r2SCAN meta-GGA gives SnZrGe (space group I41/amd, No. 141) a volume of 20.6 Å³/atom.
r2SCAN meta-GGA predicts that Ta3O4N (space group P321, No. 150) has a net magnetic moment of 0.00 μB/atom.
r2SCAN meta-GGA gives strontiofluorite (SrF2) a net magnetic moment of 0.00 μB/atom.
Measurements on Cr3S4 (C2/m) find an ordered moment of 2.3 μB (monoclinic, for Cr, neutron diffraction). r2SCAN meta-GGA gives monoclinic Cr3S4 a largest atomic moment of 3.23 μB, a magnetisation of 0.00 T and a lead of parallel spins over the best other order of -5 meV per magnetic atom.
r2SCAN meta-GGA predicts that Pd6NiB (space group R-3, No. 148) (remark: the magnetic order is undecided) has a net magnetic moment of 0.15 μB/atom.
r2SCAN+rVV10 gives the (201) surface of InSe (space group C2/m) a surface energy of 0.40 J/m2.
Experimentally, MgB4 (Pnma) has a volume of 9.04 Å³/atom (diffraction). r2SCAN meta-GGA predicts that MgB4 (space group Pnma, No. 62) has a volume of 8.9 Å³/atom.
r2SCAN meta-GGA predicts that the (1 3 2) facet of Al3Co6Fe2Zr (space group Immm, No. 71) has a surface energy of 2.33 J/m2.
r2SCAN+rVV10 predicts that Ni2CoP (space group I-4, No. 82) has a volume of 10.4 Å³/atom.
r2SCAN meta-GGA predicts that Ir7Fe5 (space group Cmmm, No. 65) has a largest atomic moment of 3.06 μB, a magnetisation of 0.16 T, a size of the spin polarisation at Fermi level of 8 % and a lead of parallel spins over the best other order of -64 meV per magnetic atom.
r2SCAN+rVV10 predicts that SnYb2Pb3Te6 (space group P3m1, No. 156) has a volume of 32.9 Å³/atom.
r2SCAN meta-GGA gives Zn2La2BN3 (space group Cmcm, No. 63) a net magnetic moment of 0.00 μB/atom.